TiAlGe [P-62m] was studied in r2SCAN, where its magnetic moment equals 0.18 μB/atom.

Within r2SCAN, ErFe2Si2 [No. 139] (-2% biaxial strain in the (001) plane) (remark: doubtful: it relaxed to a cell whose proportions differ from the given one's by over 8%) is found to have a magnetic moment of 1.52 μB/atom.

Within r2SCAN, MnHfH6 [No. 166] is found to have a magnetic moment of 0.12 μB/atom.

TiBiS2 [No. 187] was studied in SCAN, where its magnetic moment equals 0.23 μB/atom.

Sr2MnSnO6 [No. 87] was studied in r²SCAN+rVV10, where its magnetic moment equals 0.30 μB/atom.

In the lab, BaFeO3 (Pm-3m) shows a saturation moment per atom of 0.7 μB (cubic perovskite, powder, in a saturating field, magnetisation). cubic BaFeO3 [No. 221] was studied in HISS, where its magnetic moment equals 0.80 μB/atom.

Within r2SCAN, Ba2CoIr3As4 [C222] is found to have a magnetic moment of 0.10 μB/atom.

In the lab, SrRuO3 (orthorhombic perovskite, Pnma) shows a saturation moment per atom of 0.28 μB. SrRuO3 [Imma] was studied in r2SCAN, where its magnetic moment equals 0.40 μB/atom.

Within PBEsol+SOC, Cs2KMoBr6 [Fm-3m] (on the lattice of Cs2KMoCl6) is found to have a magnetic moment of 0.30 μB/atom.

L10 IrMn [P4/mmm] was studied in PBEsol, where its magnetic moment equals 0.00 μB/atom.

LaMnFeSi2 [No. 119] was studied in PBEsol, where its magnetic moment equals 0.51 μB/atom.

LaCo2Ag [P4/mmm] was studied in r²SCAN+SOC, where its magnetic moment equals 0.35 μB/atom.

Within PBEsol+SOC, Ti2PdFeZn2In2 [No. 115] is found to have a magnetic moment of 0.12 μB/atom.

Within r2SCAN, YMoO3 [No. 62] (remark: not the ground state) is found to have a magnetic moment of 0.60 μB/atom.

CrPdFe2Ni2 [No. 44] was studied in HSEsol (remark: not the ground state), where its magnetic moment equals 2.04 μB/atom.

Within HSE06, Ce2O2S [No. 164] is found to have a magnetic moment of 0.40 μB/atom.

Within LAK, Zn3CoN [No. 123] (-1% uniaxial strain along [001]) is found to have a magnetic moment of 0.19 μB/atom.

Measurements on unstrained Fe0.5Ni0.5 (alloy, Fm-3m) find a saturation moment per atom of 1.69 μB (experimental value quoted from Swartzendruber et al.). tetrataenite (NiFe) (+0.5% biaxial strain in the (110) plane) was studied in LDA+SOC, where its magnetic moment equals 1.58 μB/atom.

Within optB88-vdW, VFe2ScN [P4/mmm] is found to have a magnetic moment of 0.00 μB/atom.

TaPd2Ni [No. 123] (-1.2% biaxial strain in the (001) plane) was studied in WC, where its magnetic moment equals 0.00 μB/atom.

CrGeS2 [No. 166] was studied in LDA (remark: not the ground state), where its magnetic moment equals 0.68 μB/atom.

Within SCAN+rVV10, MnCo3Ga4 [No. 123] is found to have a magnetic moment of 0.59 μB/atom.

L12 VPd3 was studied in HISS (remark: not the ground state; doubtful), where its magnetic moment equals 0.79 μB/atom.

Within TM, Cs2PuCl6 [No. 164] is found to have a magnetic moment of 0.44 μB/atom.